Calculated properties

According to r2SCAN+rVV10, antimony sulfobromide (Pnma, no. 62) has a heat of formation of -0.52 eV per atom.
At the HSE06 level, Ba6 O11 V2 (Pm, no. 6) shows a calculated direct band gap of 3.35 eV.
At the r2SCAN level, Al3BC (Pnma) shows a V/N of 12.1 Å³ per atom.
According to HSE06, Au1 P1 Ra2 (R-3m, no. 166) has a calculated band gap of 1.02 eV.
At the vdW-DF-cx level, rhombohedral lead zirconate (R3c, no. 161) shows a heat of formation of -2.60 eV per atom.
According to HSE06, Be1 Li2 O2 (Iba2, no. 45) has a calculated direct band gap of 8.06 eV.
At the r2SCAN+rVV10 level, I5 La4 P1 (Pmmn, no. 59) shows a heat of formation of -1.71 eV per atom.
According to PBEsol, silver bismuth telluride (Pnma, no. 62) has a heat of formation of -0.09 eV per atom.
At the r2SCAN+rVV10 level, Nb2SbN2 (I4/mmm) shows a heat of formation of -0.75 eV per atom.
According to r2SCAN, Fe1 Ni1 P1 Si1 (P21/m, no. 11) has a D_calc of 6.17 g/cm³, an energy above the convex hull of competing phases of 63 meV atom⁻¹, an atomisation energy per atom of 4.74 eV per atom and a N(EF) of 0.37 per eV per atom.
According to r2SCAN, Cs3 S3 Sb1 (R3c, no. 161) has a D_calc of 3.68 g/cm³ and an atomisation energy per atom of 3.08 eV per atom.
According to r2SCAN, PbBi2S4 (R-3m) has a calculated band gap of 0.86 eV.
At the HSEsol level, CsInSn2Te6 (P-31m) shows a V/N of 41.6 Å³ per atom.
At the r2SCAN level, Li2BaSnS4 (I-42m) shows a calculated band gap of 2.93 eV. In experiments on it, the band gap is 3.07 eV (powder).
According to r2SCAN+rVV10, Cu1 Li1 S1 (P4/nmm, no. 129) has a V/N of 17.1 Å³ per atom.
At the r2SCAN+U level, Mn2FeF7 (C2/m) shows a calculated band gap of 1.47 eV.
At the PBE level, Eu1 In2 (Cmmm, no. 65) shows a maximum atomic magnetic moment μ_max of 6.85 μB, a saturation magnetisation μ_0M_s of 1.00 T, an abs((N_↑ − N_↓)/(N_↑ + N_↓)) at EF of 25 % and an energetic preference for ferromagnetism over the lowest-lying alternative ordering of 0.0 meV per magnetic atom.
According to HSE06, thallium tantalum selenide (I-43m, no. 217) has a calculated band gap of 2.91 eV.
At the HSE06 level, F6 Pd1 Zn1 (R-3, no. 148) shows a calculated band gap of 3.92 eV.
At the r2SCAN+rVV10 level, Cu1 In1 Mn2 Te4 (I-42m, no. 121) shows a maximum atomic magnetic moment μ_max of 4.30 μB, a saturation magnetisation μ_0M_s of 0.00 T and an energetic preference for ferromagnetism over the lowest-lying alternative ordering of -75 meV per magnetic atom.
According to r2SCANh, Bi3 Br2 Cu1 O4 (Amm2, no. 38) has a calculated band gap of 0.76 eV.
At the r2SCAN level, brannerite-type ZnV2O6 (C2/m) shows a V/N of 11.1 Å³ per atom. Experiment gives ZnV2O6 (C2) a volume of 11.07 Å³/atom (diffraction).
According to DD-r2SCANH with spin-orbit coupling, Na2SrAl4Si4O16 (Iba2) has a bandgap difference (lowest direct − fundamental, DD-r2SCANH) of 0.00 eV.
According to r2SCAN+U, wakefieldite (yttrium orthovanadate) has a V/N of 13.3 Å³ per atom. Experiment gives YVO4 (I41/amd) a volume of 13.28 Å³/atom (diffraction).
According to HSE06, Cs1 S2 Y1 (R-3m, no. 166) has a calculated direct band gap of 3.69 eV.
At the r2SCAN+U+rVV10 level, Cl6 Co1 Ru1 (R3, no. 146) shows a D_calc of 3.41 g/cm³ and an energy above the convex hull of competing phases of 6 meV atom⁻¹.
At the r2SCAN level, La2MoO6 (P-3) shows a net magnetization of 0.00 μB per atom.
At the r2SCAN+rVV10 level, Rb2MoO4 (C2/m) shows a heat of formation of -2.30 eV per atom. As measured, it has a formation enthalpy of -1493.7 kJ/mol.
According to PBE, MnFeAlB2 (Amm2) has a net magnetization of 0.00 μB per atom.
At the r2SCAN+U+rVV10 level, Cl6 Fe1 K2 (Fm-3m, no. 225) shows a D_calc of 2.63 g/cm³, an energy above the convex hull of competing phases of 38 meV atom⁻¹ and a N(EF) of 0.44 per eV per atom.
At the r2SCAN level, B2 Fe3 Ga3 O12 (P21/m, no. 11) shows a net magnetization of 0.00 μB per atom.
At the PBE level, In1 Rb1 Te2 (I4/mcm, no. 140) shows a V/N of 38.6 Å³ per atom.